Calculated properties

AgNCO (space group P21/m), -4.5% uniaxial strain along [100] by LDA (remark: doubtful: it relaxed to a cell whose proportions differ from the given one's by over 8%; without LO-TO splitting) => highest phonon wavenumber at q = 0 (without LO–TO splitting) 2285 cm-1; vs lab value: unstrained AgNCO (P21/m): highest zone-centre phonon 2152 cm⁻¹ (powder, FT-IR absorption)
BrH2Lu (space group R-3m, #166) by rVV10 (remark: without LO-TO splitting) => highest phonon wavenumber at q = 0 (without LO–TO splitting) 1265 cm-1
O6RuSrTe (space group P312, #149) by PBEsol (remark: without LO-TO splitting) => highest phonon wavenumber at q = 0 (without LO–TO splitting) 659 cm-1
Ag3FrP2Rb2 (space group R-3m, #166) by HSE06 (remark: without LO-TO splitting) => highest phonon wavenumber at q = 0 (without LO–TO splitting) 301 cm-1
LuGa2Ge2 (space group I4/mmm) by PBEsol (remark: without LO-TO splitting) => highest phonon wavenumber at q = 0 (without LO–TO splitting) 238 cm-1
AgGaO4Sn (space group I-4, #82), on the lattice of AgScSnO4 by r2SCAN+D3(BJ) (remark: without LO-TO splitting) => highest phonon wavenumber at q = 0 (without LO–TO splitting) 753 cm-1
Al2NP (space group R3m, #160) by PBEsol (remark: without LO-TO splitting) => highest phonon wavenumber at q = 0 (without LO–TO splitting) 700 cm-1
S2Sb3 (space group R-3m, #166) by HSE06 (remark: without LO-TO splitting) => highest phonon wavenumber at q = 0 (without LO–TO splitting) 222 cm-1
AuInS2 (space group I-42d, #122), on the lattice of AgInS2 by PBEsol (remark: without LO-TO splitting) => highest phonon wavenumber at q = 0 (without LO–TO splitting) 299 cm-1
Au3Cu2In (space group P-6m2, #187) by PET-OMat-S (machine-learned potential) (remark: without LO-TO splitting) => highest phonon wavenumber at q = 0 (without LO–TO splitting) 208 cm-1
BaNO2Ta (space group P4mm, #99) by PBEsol (remark: without LO-TO splitting) => highest phonon wavenumber at q = 0 (without LO–TO splitting) 674 cm-1
As2SrZn2 (space group P-3m1, #164) by PBEsol (remark: without LO-TO splitting) => highest phonon wavenumber at q = 0 (without LO–TO splitting) 197 cm-1
MoS5Se3W3 (space group P3m1, #156), -0.8% uniaxial strain along [11-20] by HSE06+D3(BJ) (remark: without LO-TO splitting) => highest phonon wavenumber at q = 0 (without LO–TO splitting) 499 cm-1
CdHg2STe3Zn (space group Amm2, #38), -2.4% biaxial strain in the (001) plane by Stillinger-Weber (force field) (remark: without LO-TO splitting) => highest phonon wavenumber at q = 0 (without LO–TO splitting) 347 cm-1
AuCuPt2 (space group P4/mmm, #123) by PBEsol (remark: without LO-TO splitting) => highest phonon wavenumber at q = 0 (without LO–TO splitting) 235 cm-1
Cd3HgSe3Te (space group P3m1, #156) by r2SCAN (remark: without LO-TO splitting) => highest phonon wavenumber at q = 0 (without LO–TO splitting) 186 cm-1